Calculated properties

PBEsol gives α-PbF2 [Pnma] a unit-cell edge length a of 6.408 angstrom, a unit cell dimension b of 3.864 angstrom, a c-axis lattice parameter of 7.664 angstrom, a ρ_calc of 8.583 g/cm³, an average distance from each atom to its closest neighbor of 2.425 angstrom and a minimum first-shell coordination distance d_min of Pb of 2.412 angstrom. Experimentally, PbF2 (Pnma) has a = 6.44, b = 3.899, c = 7.651 Å (diffraction, on the paper's own axes) and a density of 8.24 g/cm³ (α, orthorhombic).